DFT results

PET-OMat-S (machine-learned potential) gives Ru4CuAl5 (P4/mmm, tetragonal) an arithmetic mean of the Voigt and Reuss shear moduli of 93.00 GPa, a Hill-averaged Young's modulus of 236.6 GPa, a single-crystal elastic constant C11 of 267.1 GPa, a single-crystal elastic constant C12 of 132.6 GPa, a single-crystal elastic constant C13 of 119.5 GPa and a single-crystal elastic constant C33 of 278.3 GPa. DFT-PBEsol predicts that Hg5MgS4Te2 (P3m1) has an arithmetic mean of the Voigt and Reuss shear moduli of 14.06 GPa, a Hill-averaged Young's modulus of 38.59 GPa, a single-crystal elastic constant C11 of 70.08 GPa, a single-crystal elastic constant C12 of 42.92 GPa, a single-crystal elastic constant C13 of 37.41 GPa and a single-crystal elastic constant C33 of 79.21 GPa. hybrid DFT (HSE06) predicts that Ni3Zn3Ge (R-3m, rhombohedral) has an arithmetic mean of the Voigt and Reuss shear moduli of 42.81 GPa, a Hill-averaged Young's modulus of 116.2 GPa, a single-crystal elastic constant C11 of 225.1 GPa, a single-crystal elastic constant C12 of 110.5 GPa, a single-crystal elastic constant C13 of 85.14 GPa and a single-crystal elastic constant C33 of 209.9 GPa. DFT-PBEsol predicts that KGaO2 (P-3m1, trigonal) has an arithmetic mean of the Voigt and Reuss shear moduli of 58.51 GPa, a Hill-averaged Young's modulus of 150.2 GPa, a single-crystal elastic constant C11 of 233.6 GPa, a single-crystal elastic constant C12 of 84.70 GPa and a single-crystal elastic constant C13 of 31.45 GPa. MACE-MPA-0+D3(BJ) (machine-learned potential) gives H2InI5 (P1) an arithmetic mean of the Voigt and Reuss shear moduli of 4.65 GPa, a Hill-averaged Young's modulus of 10.97 GPa and a Hill-averaged Poisson ratio of 0.179. MACE-MPA-0 (machine-learned potential) gives CoAl2 (Fm-3m) an arithmetic mean of the Voigt and Reuss shear moduli of 45.80 GPa, a Hill-averaged Young's modulus of 120.5 GPa, a single-crystal elastic constant C11 of 167.8 GPa, a single-crystal elastic constant C12 of 79.91 GPa, a single-crystal elastic constant C44 of 47.09 GPa and a Hill-averaged Poisson ratio of 0.316. PET-OMAD-S (machine-learned potential) predicts that ZrPtIn (F-43m, cubic) has an arithmetic mean of the Voigt and Reuss shear moduli of 23.72 GPa, a Hill-averaged Young's modulus of 66.92 GPa, a single-crystal elastic constant C11 of 169.3 GPa, a single-crystal elastic constant C12 of 103.1 GPa, a single-crystal elastic constant C44 of 18.93 GPa and a Hill-averaged Poisson ratio of 0.411. PET-OMat-S (machine-learned potential) gives Cr2FeCoAl8 (I4/mmm, tetragonal) (remark: not the ground state) an arithmetic mean of the Voigt and Reuss shear moduli of 69.98 GPa, a Hill-averaged Young's modulus of 177.8 GPa, a single-crystal elastic constant C11 of 235.5 GPa, a single-crystal elastic constant C12 of 65.96 GPa, a single-crystal elastic constant C13 of 97.21 GPa and a single-crystal elastic constant C33 of 173.9 GPa. DFT-PBEsol predicts that AgZnVSO3 (P1, triclinic) has an arithmetic mean of the Voigt and Reuss shear moduli of 10.21 GPa, a Hill-averaged Young's modulus of 28.37 GPa, a ΔE_mix vs. I-4 AgZnVO4 and I-4 AgZnVS4 of -26.42 meV atom⁻¹, a Hill-averaged Poisson ratio of 0.389, a polycrystalline longitudinal sound velocity of 3.579 km s⁻¹ and a v_t (polycrystal) of 1.524 km s⁻¹. PET-MAD-S 1.6 (machine-learned potential) gives GaAl3As3Sb (P3m1) an arithmetic mean of the Voigt and Reuss shear moduli of 35.42 GPa, a Hill-averaged Young's modulus of 89.37 GPa, a single-crystal elastic constant C11 of 111.6 GPa, a single-crystal elastic constant C12 of 42.30 GPa, a single-crystal elastic constant C13 of 29.16 GPa and a single-crystal elastic constant C33 of 138.2 GPa. DFT-PBEsol predicts that RuAl2 (Fddd) has an arithmetic mean of the Voigt and Reuss shear moduli of 110.1 GPa, a Hill-averaged Young's modulus of 274.4 GPa, a Hill-averaged Poisson ratio of 0.246, a polycrystalline longitudinal sound velocity of 7.226 km s⁻¹, a v_t (polycrystal) of 4.194 km s⁻¹ and a Θ_D (elastic) of 579.0 K. Experiment gives it a Debye temperature of 520 K (orthorhombic TiSi2 type, ceramic, from elastic constants, ultrasonic pulse echo). PET-OMat-S (machine-learned potential) gives V4Pt (R-3m, rhombohedral) an arithmetic mean of the Voigt and Reuss shear moduli of 70.93 GPa, a Hill-averaged Young's modulus of 190.5 GPa, a single-crystal elastic constant C11 of 286.9 GPa, a single-crystal elastic constant C12 of 179.3 GPa, a single-crystal elastic constant C13 of 146.5 GPa and a single-crystal elastic constant C33 of 303.5 GPa.